With DFT (PBE), we obtain for Nb₂TaC₃ [P6̄m2, no. 187] an energy of formation of -0.21 eV/atom.

With MS2, we obtain for cubic TiPbO₃ [Pm3̄m, no. 221] (starting symmetry: Pmmm) a volume of 12.1 Å³/atom. Measurements on TiPbO3 (P4mm) find a volume of 12.68 Å³/atom (298 K, diffraction).

Calculations on CdI2-type PtSe₂ (biaxially strained by -2.25% in the (0001) plane) with PBE+D3(BJ) yield a lowest optical phonon at the zone centre (negative if imaginary) of 165.5 cm⁻¹.

With DFT (PBE), we obtain for MnTaB₂ [Amm2, no. 38] a density of states within about 0.2 eV of the Fermi level of 0.456 states/eV per atom, a mean Fermi velocity of 3.166 10⁵ m/s, a spin polarisation near the Fermi level of 32.83 % and a largest spin moment on one atom of 2.068 μB.

Calculations on pyrite-type FeTe₂ with DFT (PBEsol) yield a density of 8.761 g/cm³, a mean distance to the nearest neighbour of 2.548 Å, a lattice constant a of 6.178 Å and a mean distance from the Te site to its 4 nearest neighbours of 2.621 Å. Experiment gives it a = 6.294 Å. Experiment gives FeTe2 (frohbergite, Pnnm) a density of 8.067 g/cm³ (calculated from X-ray cell).

With SevenNet-0+D3(BJ) (machine-learned potential), we obtain for In₃BiO₆ [R3, no. 146] a volume of 13.8 Å³/atom.

Calculations on Pt4InGa [P-6m2] with DFT-LDA yield an energy of formation of -0.40 eV/atom.

With PBE0, we obtain for Ti₂CaSrO₆ [Cmcm, no. 63] (biaxially strained by -1% in the (001) plane) a calculated band gap of 4.23 eV.

Calculations on orthorhombic perovskite MgGeO₃ (biaxially strained by +0.5% in the (001) plane) with LAK yield a calculated smallest direct gap of 3.982 eV. In experiments on unstrained MgGeO3 (Pbca), the optical gap is 5.68 eV (polycrystal, 295 K, diffuse reflectance).

With WC, we obtain for a freestanding sheet of ordered FeS₀.₅Te₀.₅ a density of states within about 0.2 eV of the Fermi level of 0.727 states/eV per atom.

With LDA (VWN), we obtain for NbCrN₂ [R3̄m, no. 166] a density of states within about 0.2 eV of the Fermi level of 0.496 states/eV per atom, a mean Fermi velocity of 5.127 10⁵ m/s, a spin polarisation near the Fermi level of -8.63 % and a largest spin moment on one atom of 1.672 μB.

Calculations on AlGa₃PAs₃ [Cm, no. 8] with PET-MAD-S 1.6 (machine-learned potential) yield an energy of formation of -0.50 eV/atom.

Calculations on CoPdCu [P-3m1] (-0.75% biaxial strain in the (0001) plane) with DFT (PBEsol) yield a net moment of 0.65 μB/atom.

Calculations on GaN [P63/mmc] with DFT-LDA yield a lowest optical phonon at the zone centre (negative if imaginary) of -27.81 cm⁻¹.

With DFT (PBEsol), we obtain for ordered Cd₀.₂₅Zn₀.₇₅O [P3m1, no. 156] (biaxially strained by -1.5% in the (0001) plane) a strain normal to the (0001) plane of 1.407 %.

With DFT (PBEsol), we obtain for Mo₃TaTi₂ [Cmmm, no. 65] ((001) in-plane biaxial strain of +2%, no out-of-plane cell relaxation) a density of states within about 0.2 eV of the Fermi level of 1.095 states/eV per atom, an energy relative to the unstrained cell of 15.97 meV/atom and a mean in-plane stress, positive in tension of 8.222 GPa.

With DFT (PBE), we obtain for RbDyCoTe3 [Cmcm] a volume of 34.6 Å³/atom.

With MACE-MPA-0 (machine-learned potential), we obtain for Zn₄Fe₃ [C2/m, no. 12] (remark: doubtful: it relaxed to a cell whose proportions differ from the given one's by over 8%) a lowest optical phonon at the zone centre (negative if imaginary) of 98.52 cm⁻¹.

With DFT (PBEsol), we obtain for AlInPAs [Pmm2, no. 25] (in the InGaPAs lattice) an elastic Debye temperature of 328.4 K.

With DFT (PBEsol), we obtain for PdNi [P6̄m2, no. 187] a density of states within about 0.2 eV of the Fermi level of 1.947 states/eV per atom, a spin polarisation near the Fermi level of -82.13 %, a shear modulus (Hill average) of 64.35 GPa, a Young's modulus (Hill average) of 174.8 GPa, an elastic constant C11 of 298.6 GPa and an elastic constant C12 of 161.5 GPa.

With PET-OMat-S+D3(BJ) (machine-learned potential), we obtain for In3Ga2AlAs6 [P3m1] an elastic constant C44 of 24.64 GPa, a Poisson's ratio (Hill average) of 0.292, a Vickers hardness (empirical estimate) of 4.406 GPa, a longitudinal speed of sound in a polycrystal of 4.385 km/s, a transverse speed of sound in a polycrystal of 2.375 km/s and an elastic Debye temperature of 267.4 K.

With DFT (PBEsol), we obtain for Al₂O₃ [P3₁21, no. 152] (remark: without LO-TO splitting) a top optical phonon of 960 cm-1. In experiments on Al2O3 (corundum, R-3c), the highest zone-centre phonon is 751 cm⁻¹ (ceramic, Raman backscattering).

With r2SCAN meta-GGA, we obtain for ordered Hf₀.₁₂₅Zr₀.₈₇₅N [C2/m, no. 12] (biaxially strained by -2.25% in the (001) plane) a volume of 11.7 Å³/atom.

With AM05, we obtain for Fe3Ir4Ni2Si3 [P-3m1] (remark: doubtful: the average over energy may be far from the value at the Fermi level itself, and can even change the other way) a density of states within about 0.4 eV of the Fermi level of 0.868 states/eV per atom.